With PET-MAD-S 1.6 (machine-learned potential), we obtain for tetragonal Ca<sub>4</sub>AsSeSCl (I-4m2, tetragonal) ([100] axis strained uniaxially by +0.5%) a volume of 25.4 Å³/atom.

Calculations on tetragonal ordered Ga<sub>0.8</sub>Al<sub>0.2</sub>N (I-4m2, tetragonal) with DFT (PBEsol) yield a volume of 11.2 Å³/atom.

With vdW-DF, we obtain for rhombohedral KNa<sub>2</sub>Au<sub>3</sub>P<sub>2</sub> (R-3m, rhombohedral) a volume of 25.1 Å³/atom.

With DFT-LDA, we obtain for hexagonal CrAl<sub>5</sub> (P6<sub>3</sub>22, hexagonal) a volume of 14.0 Å³/atom.

Calculations on MgCd2O3 (P-3m1) (+0.75% biaxial strain in the (0001) plane) with N12 yield a volume of 11.8 Å³/atom.

With BEEF-vdW, we obtain for Sc2HfN2 (R-3m) a volume of 14.3 Å³/atom.

With DFT-LDA, we obtain for cubic BAs ([001] axis strained uniaxially by -1.5%) a volume of 13.2 Å³/atom. Experiment gives unstrained BAs (F-43m) a volume of 13.63 Å³/atom (diffraction).

With DFT (PBEsol), we obtain for PdZn (P213) a volume of 14.1 Å³/atom. Experimentally, PdZn (P4/mmm) has a volume of 14.06 Å³/atom (diffraction).

Calculations on tetragonal Al<sub>2</sub>Te<sub>5</sub> (I4/m, tetragonal) with DFT-LDA yield a volume of 29.6 Å³/atom.

With DFT (PBEsol), we obtain for TaMo3C2N2 (P3m1) a volume of 10.3 Å³/atom.

With MACE-MPA-0 (machine-learned potential), we obtain for tetragonal LiAgB<sub>2</sub>S<sub>4</sub> (I-4, tetragonal) a volume of 15.5 Å³/atom.

With DFT (PBEsol), we obtain for 15R-SiC (R3m, rhombohedral) (at 5 GPa) a volume of 10.1 Å³/atom. Experiment gives SiC (P3m1) at ambient pressure a volume of 10.33 Å³/atom (diffraction).